DFT results

compound & symmetry & case & theory & remark & result & expt. \\
\hline
Sc2Co3Ir & R-3m & - & PBEsol+SOC & - & density of electronic states g(E) within roughly 0.2 eV on either side of the Fermi level 1.122 states/eV per atom & - \\
CoNiB2 & Amm2 & at 4 GPa & DFT-PBEsol & - & electron-phonon coupling parameter 0.342; electron MFP at 300 K 6.241 nm & - \\
SrLaRu$_2$Ge$_2$ & P4mm, #99 & - & DFT-PBEsol & - & density of electronic states g(E) within roughly 0.2 eV on either side of the Fermi level 0.738 states/eV per atom; G$_H$ 36.48 GPa; modulus of elasticity (Hill average) 91.18 GPa; elastic modulus C$_{11}$ 159.8 GPa; elastic modulus C$_{12}$ 59.16 GPa; elastic modulus C$_{13}$ 33.86 GPa & - \\
Nb$_2$Pd & I4/mcm, #140 & cell parameters taken from Nb$_2$Ni & DFT-PBEsol & without LO-TO splitting & highest-frequency Γ mode without LO–TO splitting 407 1/cm & - \\
delta-Pd$_2$Al$_3$ & - & (11-20) plane strained biaxially by -1% & hybrid DFT (HSE06) & - & atomic volume 15.7 Å³/atom & - \\
TlHI$_2$ & I4/mcm, #140 & - & DFT (r2SCAN) & - & average electron effective mass 0.28 mₑ & - \\
monoclinic hafnium dioxide & - & under uniaxial strain of +2% in the [001] direction & G0W0+BSE & - & refractive index n at 589 nm with electron-hole interaction 2.170 & HfO2 (monoclinic, P21/c): refractive index = 2.01 (film, at 550 nm, spectroscopic ellipsometry) \\
rhombohedral tungsten disulphide & - & [11-20]–[0001] shear strain: +6.75% & r2SCAN+D3(BJ) & - & theoretical bandgap 1.12 eV & unstrained WS2 (3R, R3m): optical gap = 2.07 eV \\